Calculated properties

Compound	Space group	System	Functional	Result	experiment
Ag2MgSnSe4	I-42m, No. 121	p-type transport	HSE06+SOC	Seebeck coefficient (1e+18 cm⁻³ doping, 600 K) 627 μV/K; Seebeck coefficient (1e+19 cm⁻³ doping, 600 K) 431 μV/K; Seebeck coefficient (1e+20 cm⁻³ doping, 600 K) 250 μV/K; Seebeck coefficient (1e+21 cm⁻³ doping, 600 K) 119 μV/K	-
X2-Y2SiO5	C2/c, No. 15	temperature: 300 K	DFT (r2SCAN)	lattice thermal conductivity 3.7 W m-1 K-1; lattice thermal conductivity without isotope scattering 3.7 W m-1 K-1; polycrystalline lattice thermal conductivity (100 nm grain size) 2.7 W m-1 K-1; lattice thermal diffusivity 1.7 mm²/s; C_V/V 2.23 MJ/(m³ K); heat-capacity-weighted anharmonic linewidth (% of frequency) 1.8	thermal conductivity 1.95 W/(m K) (polycrystal, 295 K, hot disk)
HoIrSi3	I4mm, No. 107	p-type transport	hybrid DFT (HSE06)	Seebeck coefficient (1e+18 cm⁻³ doping, 600 K) 3 μV/K; Seebeck coefficient (1e+19 cm⁻³ doping, 600 K) 3 μV/K; Seebeck coefficient (1e+20 cm⁻³ doping, 600 K) 3 μV/K; Seebeck coefficient (1e+21 cm⁻³ doping, 600 K) 2 μV/K	-
BaCN2	R-3m, No. 166	-	DFT (r2SCAN)	static ε_r 8.8	-
La3ZnO	Imma	-	r²SCAN+rVV10	rms atomic displacement of lanthanum per Cartesian direction at 0 K 0.041 Å; rms atomic displacement of zinc per Cartesian direction at 0 K 0.055 Å; rms atomic displacement of oxygen per Cartesian direction at 0 K 0.061 Å	-
zinc-blende MnS	-	-	DFT (r2SCAN)	mean onsite force constant of the manganese atoms 112 N/m; mean onsite force constant of the sulfur atoms 131 N/m	-
Sr2MgMoO6	I4/m, No. 87	CB electrons	r²SCAN+SOC	Seebeck coefficient (1e+18 cm⁻³ doping, 300 K) -633 μV/K; Seebeck coefficient (1e+19 cm⁻³ doping, 300 K) -436 μV/K; Seebeck coefficient (1e+20 cm⁻³ doping, 300 K) -246 μV/K; Seebeck coefficient (1e+21 cm⁻³ doping, 300 K) -99 μV/K	-
CaAg2SnS4	I-42m	-	r²SCAN+rVV10 and r²SCAN	largest squared electromechanical coupling factor for thickness-shear vibration 17.6 %; largest effective transverse piezoelectric coefficient of a clamped film 0.68 C/m2; max. energy harvesting FoM 5.8 GPa	-